hexagonal Nb4AuZnC2 (space group P-6m2) by optB88-vdW => DOS within ~0.2 eV of EF 0.524 states/eV per atom
tetragonal Sr2Mn2OSe2F2 (space group I4/mmm) by HSE06 => magnetization M 0.00 μB per atom
cubic Ba3ZnO (space group Pm-3m) by AM05 => V/N 31.5 Å^3/atom
rhombohedral MgLa2SnO6 (space group R-3) by PBEsol (remark: without LO-TO splitting) => maximum zone-center phonon frequency (no LO-TO splitting) 665 1/cm [experimental value: MgLa2SnO6 (P21/c): highest zone-centre phonon 668.6 cm⁻¹ (powder, Raman)]
CaNbB4 (space group P6/mmm) by HSE06 (remark: without LO-TO splitting) => maximum zone-center phonon frequency (no LO-TO splitting) 800 1/cm
orthorhombic WMoCo2 (space group Cmmm) by PBEsol (remark: doubtful) => avg. Fermi velocity vF 4.558 10⁵ m/s
ZrCoNiSi2 (space group I-4m2), +2% uniaxial strain along [001], other dimensions held by HSE06 => calculated band gap 0.00 eV
trigonal HfPt4Se9Te (space group P3m1) by BEEF-vdW => DOS within ~0.4 eV of EF 0.221 states/eV per atom
Ga2Te2BrI (space group Cm) by HSE06+D3 => calculated band gap 1.84 eV
monoclinic HfZrV10 (space group C2/m), -1.6% biaxial strain in the (001) plane by r2SCAN => a-axis lattice constant 8.843 Å, length of lattice vector b 6.068 Å, unit-cell edge length c 6.919 Å, mass density 7.355 g cm⁻³, ⟨dNN⟩ 2.532 Å, min. Zr–1NN distance 2.681 Å
trigonal CsCdBiBr6 (space group P312) by LDA => C13 12.64 GPa, C33 8.93 GPa, C44 6.90 GPa, Hill-averaged Poisson ratio 0.359, polycrystalline longitudinal sound velocity 1.889 km/s, speed of sound (shear waves, polycrystal) 0.885 km/s
Ga3AlSb4 (space group Amm2), +2.4% uniaxial strain along [001] by LDA => V/N 28.2 Å^3/atom
trigonal CaSiSeO6 (space group P312) by PBEsol => C33 164.6 GPa, C44 53.49 GPa, Hill-averaged Poisson ratio 0.264, polycrystalline longitudinal sound velocity 7.553 km/s, speed of sound (shear waves, polycrystal) 4.276 km/s, elastic Debye temperature θD 636.6 K
BaSO3 (space group P21/m) by r2SCAN => mass density 4.410 g cm⁻³, ⟨dNN⟩ 1.786 Å, a-axis lattice constant 4.664 Å, length of lattice vector b 5.500 Å, unit-cell edge length c 6.639 Å, lattice parameter β (conventional cell) 106.0 ° [experimental value: density 4.44 g/cm³ (monoclinic, 298 K)]
tetragonal Ga3P2Sb (space group P-4m2), on the lattice of Al3P2Sb by PBEsol => lowest q = 0 optical phonon frequency ν_opt (minus sign if imaginary) 42.34 1/cm
corundum-type In2S3, +1% biaxial strain in the (10-10) plane by PET-MAD-S 1.6+D3(BJ) (machine-learned potential) (remark: without LO-TO splitting) => maximum zone-center phonon frequency (no LO-TO splitting) 348 1/cm [experimental value: unstrained In2S3 (tetragonal defect spinel, I41/amd): highest zone-centre phonon 367 cm⁻¹ (Raman scattering)]